Calculated properties

| formula | symmetry | system | theory | remark | result | experiment |
|---|---|---|---|---|---|---|
| orthorhombic ordered In<sub>0.6</sub>Al<sub>0.4</sub>P<sub>0.8</sub>Sb<sub>0.2</sub> | Imm2 | -1.6% axial strain in the [100] direction | hybrid DFT (HSE06) | - | theoretical smallest direct gap 1.214 eV; energy relative to the unstrained structure 2.084 meV/atom; uniaxial stress (+ tensile, − compressive) -1.671 GPa | - |
| monoclinic TiHf<sub>2</sub>S<sub>5</sub>Se | Cm | +1.5% axial strain in the [100] direction | TASK | - | theoretical smallest direct gap 1.002 eV | - |
| tetragonal Sn<sub>2</sub>MgS<sub>2</sub>Se | I4/mmm | - | SCAN | - | theoretical smallest direct gap 0.897 eV | - |
| orthorhombic AgNaY<sub>2</sub>Sr<sub>2</sub>Se<sub>6</sub> | Amm2 | - | r2SCAN0 | - | theoretical smallest direct gap 3.490 eV | - |
| KYIn2Br6 | R3 | - | HISS+SOC | - | theoretical smallest direct gap 4.566 eV | - |
| rhombohedral magnesium germanium nitride | R3m | +0.5% axial strain in the [0001] direction | AM05 | doubtful: the gap is so narrow that the bands may be crossed or inverted | theoretical smallest direct gap 0.063 eV | MgGeN2 (Pna21): band gap = 4.28 eV (film, optical transmittance) |
| rutile stannic oxide | - | (100) plane strained biaxially by +1.5%, remaining dimensions unchanged | hybrid DFT (HSE06) | - | theoretical smallest direct gap 2.417 eV | unstrained SnO2 (P42/mnm): band gap = 3.6 eV (bulk) |
| ZnHfN2 | I-42d | +2.4% biaxial strain in the (001) plane | mTASK | - | theoretical smallest direct gap 3.970 eV | - |
| tetragonal In<sub>3</sub>AgP<sub>2</sub>Te<sub>2</sub> | P-4m2 | - | HISS+SOC | - | theoretical smallest direct gap 0.961 eV; hole conductivity effective mass (directional harmonic mean) 0.190 m₀ | - |
| rhombohedral Ag<sub>2</sub>InBiCl<sub>6</sub> (silver indium bismuth chloride) | R3 | - | LAK | - | theoretical smallest direct gap 3.225 eV | - |
| rhombohedral La<sub>6</sub>MoO<sub>12</sub> (lanthanum molybdenum oxide) | R-3 | - | LAK | - | theoretical smallest direct gap 2.853 eV | - |
| 2H-molybdenum ditelluride | - | -1% axial strain in the [0001] direction | vdW-DF-cx | - | theoretical smallest direct gap 0.982 eV | MoTe2 (P63/mmc): smallest direct gap = 1.06 eV (roughly, as the A exciton's energy, at an unstated temperature, by spectroscopic ellipsometry, on exfoliated multilayer flakes) |
| anti-Ruddlesden-Popper Ca<sub>4</sub>Sb<sub>2</sub>O | - | in the Ca<sub>4</sub>Bi<sub>2</sub>O lattice | r2SCAN0 | - | theoretical smallest direct gap 2.888 eV | - |
| tetragonal LiAgAl<sub>2</sub>Se<sub>4</sub> (lithium silver aluminum selenide) | I-42m | - | hybrid DFT (HSE06) | - | theoretical smallest direct gap 2.603 eV | - |
| tetragonal AgInI<sub>4</sub> (silver indium iodide) | I-4 | under 3 GPa | hybrid DFT (HSE06) | - | theoretical smallest direct gap 2.542 eV | - |
| rhombohedral ordered In<sub>0.5</sub>Ga<sub>0.5</sub>F<sub>3</sub> | R-3 | - | RS-DDH+SOC | - | theoretical smallest direct gap 9.854 eV | - |
| orthorhombic La<sub>2</sub>SeO<sub>5</sub> | Aem2 | under 8 GPa | r2SCAN+D3(BJ)-ATM | - | theoretical smallest direct gap 3.472 eV | - |
| LuCuOTe | P4/nmm | - | HISS | - | theoretical smallest direct gap 2.921 eV; hole conductivity effective mass (directional harmonic mean) 0.406 m₀; VRH shear modulus G 37.27 GPa; Young's modulus (Voigt–Reuss–Hill average) 97.36 GPa; elastic constant C<sub>11</sub> 177.0 GPa; elastic constant C<sub>12</sub> 43.45 GPa | - |
| tetragonal BeGeSb<sub>2</sub> | I-42d | - | HSEsol | - | theoretical smallest direct gap 0.894 eV | - |
| SnGe4S2Te3 | Cm | - | N12-SX | - | theoretical smallest direct gap 0.619 eV | - |
| K4InI3Br2 | C2/m | - | r2SCAN+D4 | - | theoretical smallest direct gap 3.044 eV | - |
| BeZn2Te3 | P3m1 | - | hybrid DFT (HSE06) | - | theoretical smallest direct gap 2.681 eV | - |
| rhombohedral ordered In<sub>0.2</sub>Al<sub>0.8</sub>As<sub>0.2</sub>Sb<sub>0.8</sub> | R3m | under uniaxial strain of +1.5% in the [11-20] direction, other dimensions fixed | hybrid DFT (HSE06) | - | theoretical smallest direct gap 0.464 eV | - |
| triclinic Au<sub>2</sub>BaSiTe<sub>3</sub>Se | P1 | - | HSEsol | - | theoretical smallest direct gap 1.092 eV | - |
| rhombohedral MgCaS<sub>2</sub> (magnesium calcium sulfide) | R-3m | - | SOGGA11-X | - | theoretical smallest direct gap 6.631 eV | - |
| orthorhombic ordered Si<sub>0.5</sub>Ge<sub>0.5</sub> | Imm2 | under 1.5 GPa | SCAN | - | theoretical smallest direct gap 0.551 eV | - |
| tetragonal MgGa<sub>2</sub>Te<sub>4</sub> (magnesium gallium telluride) | P-42m | - | hybrid DFT (HSE06) | - | theoretical smallest direct gap 1.465 eV | - |
| monoclinic hafnium triselenide | P2<sub>1</sub>/m | sheared by +1.5% between the [100] and [010] axes | HSE06+D3(BJ) | - | theoretical smallest direct gap 1.021 eV; energy relative to the unstrained structure 0.552 meV/atom; shearing stress (τ) 0.552 GPa | - |
| trigonal PtHfS<sub>2</sub>Se<sub>2</sub> | P3m1 | - | HSE06+D3(BJ) | - | theoretical smallest direct gap 1.877 eV | - |
| tetragonal ordered Al<sub>0.5</sub>In<sub>0.5</sub>N | P-4m2 | under uniaxial strain of +3% in the [100] direction, other dimensions fixed | hybrid DFT (HSE06) | - | theoretical smallest direct gap 2.010 eV | Al0.5In0.5N (alloy, wurtzite, P63mc): optical gap = 2.56 eV (film, sputtered on sapphire, degenerate n-type 10^20-10^21 cm-3, Burstein-Moss shifted) |
| rhombohedral AgTaCl<sub>6</sub> (silver tantalum chloride) | R-3 | - | PBEsol+SOC | - | theoretical smallest direct gap 1.985 eV | - |
| Mg2Zn2STe3 | Pmm2 | +3% uniaxial strain along [100], other dimensions held | HSEsol | - | theoretical smallest direct gap 2.017 eV | - |